Computed values

compound  symmetry  functional  atomic volume [Å³/atom]  experimental value
trigonal Ag3Mg4Pd2  P-3m1  DFT (r2SCAN)  16.9  -
orthorhombic GaGd2O7Sb  Imma  DFT (r2SCAN)  12.3  -
tetragonal CuO6Ra2W  I4/mmm  r2SCAN+U  14.2  -
SrLu2O4  Pnma  DFT (r2SCAN)  13.9  -
tetragonal Sb2ScY2  P4/mbm  r2SCAN+rVV10  26.5  -
monoclinic Na3NpO4(OH)2·2H2O  P21/c  DFT (r2SCAN)  10.5  volume = 10.60 Å³/atom (100 K, diffraction)
AmTe2O5Br  I4/mmm  r2SCAN+rVV10  15.0  -
TaNbMoCr  F-43m  DFT (r2SCAN)  15.9  -
orthorhombic Ag2Ba5Sr  Immm  DFT (r2SCAN)  51.5  -
tetragonal AlIr2Ni2Ti2Zn  P-4m2  DFT (r2SCAN)  13.4  -
orthorhombic MoV6W  Amm2  DFT (r2SCAN)  13.9  -
Rb2TiTeSe2  C2/m  r2SCAN+rVV10  36.5  -
monoclinic AcMnO6Te  Cc  r2SCAN+U  14.2  -
monoclinic Na2SbTe4Tm  P2/m  r2SCAN+rVV10  30.8  -
BaIn6Sn  P4/mmm  DFT (r2SCAN)  30.3  -
monoclinic AgCuP2S6  C2/c  DFT (r2SCAN)  21.1  -
rhombohedral Ag2Al6Ga3  R-3m  DFT (r2SCAN)  16.5  -
rosenhahnite (Ca3H2O10Si3)  -  DFT (r2SCAN)  11.6  volume = 11.67 Å³/atom (diffraction)
tetragonal Cr2Ni9Zn  P4/mmm  DFT (r2SCAN)  11.0  -
tetragonal Ca2FeLiN2  P42/mnm  DFT (r2SCAN)  15.7  -
rhombohedral Ga2RhSr  R-3m  DFT (r2SCAN)  21.9  -
tetragonal AlCa5Mg4  P4/mmm  DFT (r2SCAN)  30.1  -
rhombohedral Ni5ScSn5Zr4  R3m  DFT (r2SCAN)  19.1  -
monoclinic ClF5K2Te  P21/c  DFT (r2SCAN)  19.7  volume = 19.96 Å³/atom (diffraction)